compound	space group	system	experiment	method	remark	result
Al3Ru6TaZr2	No. 65	-	-	HSE12s	-	average volume per atom 15 A^3/atom
shcherbinaite (vanadium(V) oxide)	-	-	static permittivity 13.84	r²SCAN+D3(BJ)-ATM	-	ε(0) 17
RbRhTe2	P-3m1	-	-	GGA-PBEsol	-	ΘD (elastic) 213.9 K
AgIn2NiBiSb	C2	at 4 GPa	-	DFT-LDA	-	density of states within about 0.2 eV of the Fermi energy 0.463 states/eV per atom
Zn3Ba2	No. 164	-	-	GGA-PBEsol	-	density of states within about 0.2 eV of the Fermi energy 0.853 states/eV per atom; shear modulus (VRH average) 11.31 GPa; isotropic Young's modulus in the Voigt–Reuss–Hill (VRH) scheme 29.17 GPa; c11 65.70 GPa; c12 19.46 GPa; c13 5.33 GPa
AuNaF2	No. 166	-	-	HSE	-	calculated band gap 2.7 eV
Ta5Nb	Cmmm	-	-	GGA-PBEsol	without LO-TO splitting	highest phonon wavenumber at q = 0 (without LO–TO splitting) 190 cm^-1
hexagonal La2O3	P-3m1	-	-	PET-MAD-S 1.6+D3(BJ) (machine-learned potential)	-	Tr(κL)/3 at room temperature 3.915 W m-1 K-1; 300 K lattice thermal conductivity (LTC) transverse to the c axis 4.221 W m-1 K-1; c-axis κ_lat at room temperature 3.303 W m-1 K-1; orientation-averaged phonon thermal conductivity at room temperature for isotopically pure material 3.916 W m-1 K-1
ordered Al0.5Ga0.5As0.5Sb0.5	No. 9	-	-	DFT-LDA	-	formation energy -0.3 eV/atom
Cd5S3Se2	I-4m2	+1% uniaxial strain along [001]	-	GGA-PBEsol	-	calculated band gap 0.7 eV
NiHfSrAs2	No. 119	in the SrTiNiAs2 lattice	-	r²SCAN	-	average nearest-neighbor distance ⟨dNN⟩ 2.682 angstrom; mean Hf-site bond distance (CN = 4) 2.541 angstrom
YLaAg2Se4	No. 10	-	-	r²SCAN+D3(BJ)	-	relative permittivity εr (electronic contribution, averaged over directions) 7.824; long-wavelength index of refraction (isotropic average) 2.797
AlPt2Lu2	No. 71	-	-	SevenNet-l3i5 (machine-learned potential)	-	shear modulus (VRH average) 28.17 GPa; isotropic Young's modulus in the Voigt–Reuss–Hill (VRH) scheme 78.23 GPa; VRH Poisson's ratio 0.389; longitudinal sound speed in the polycrystalline material 3.505 km s⁻¹; transverse acoustic velocity vT in polycrystalline form 1.496 km s⁻¹; ΘD (elastic) 184.7 K
Ti2Rh2AsP	P-4m2	on the lattice of Zr2Rh2AsP	-	r²SCAN	without LO-TO splitting	highest phonon wavenumber at q = 0 (without LO–TO splitting) 261 cm^-1
Rb2N3I	No. 127	-	-	HSE	-	average volume per atom 27 A^3/atom
Pt2HfTe6	No. 148	-	-	rev-vdW-DF2	-	formation energy -0.5 eV/atom
face-centered cubic vanadium	-	-	V (Im-3m): volume 13.86 Å³/atom (diffraction)	MEAM (force field)	-	average volume per atom 14 A^3/atom
NbAg3SeTe3	No. 160	-	-	r²SCAN	without LO-TO splitting	highest phonon wavenumber at q = 0 (without LO–TO splitting) 280 cm^-1
ordered Mg0.5Zn1.5SiS4	No. 166	-	-	PET-OMat-S (machine-learned potential)	-	average volume per atom 18 A^3/atom
CuNaS	No. 216	-	-	PET-MAD-S 1.6+D3(BJ) (machine-learned potential)	doubtful: the cell is unstable against strain in DFT	c11 98.31 GPa; c12 33.34 GPa; c44 -57.45 GPa
ZnPdCe2O6	No. 148	-	-	r²SCAN	-	lowest optical phonon frequency at Γ (imaginary shown as negative) 66.46 cm^-1
SrSiAs2	No. 122	-	-	PET-OMat-S (machine-learned potential)	-	c44 16.88 GPa; VRH Poisson's ratio 0.331; longitudinal sound speed in the polycrystalline material 3.922 km s⁻¹; transverse acoustic velocity vT in polycrystalline form 1.973 km s⁻¹; ΘD (elastic) 222.4 K
SrSb2Sc2O7	No. 155	-	-	AM05	-	hole effective mass (harmonic mean over directions) 1.644 m₀
ordered Cs0.5Rb0.5LiTe	No. 99	-	-	r²SCAN	-	formation energy -1.3 eV/atom
BaAgCl6	R-3m	-	-	DFT-LDA	-	density of states within about 0.2 eV of the Fermi energy 0.340 states/eV per atom
zinc sulphide	No. 156	under biaxial strain of +2.4% in the (0001) plane	unstrained ZnS (10-layer polytype, P63mc): volume 19.76 Å³/atom (diffraction)	r²SCAN	-	average volume per atom 20 A^3/atom
AlIn2N3	No. 119	under biaxial strain of +0.75% in the (001) plane	-	GGA-PBEsol	-	E_strained − E_unstrained 0.697 meV per atom; mean in-plane normal stress in the tension-positive convention 1.231 GPa
ordered Cs0.5Rb0.5HCl2	No. 97	-	-	PET-OMat-S (machine-learned potential)	-	B0 11 GPa
ordered Pb2SnSe0.5Te2.5	No. 156	-	-	MACE-MPA-0 (machine-learned potential)	-	lowest optical phonon frequency at Γ (imaginary shown as negative) 21.96 cm^-1
SnCSi6	No. 25	-	-	r²SCAN	-	formation energy 0.3 eV/atom
Ag2LaInSi	I4mm	-	-	TASK	-	density of states within about 0.2 eV of the Fermi energy 0.329 states/eV per atom
Ga3MgO	No. 221	-	-	HSE	-	lowest optical phonon frequency at Γ (imaginary shown as negative) -251.8 cm^-1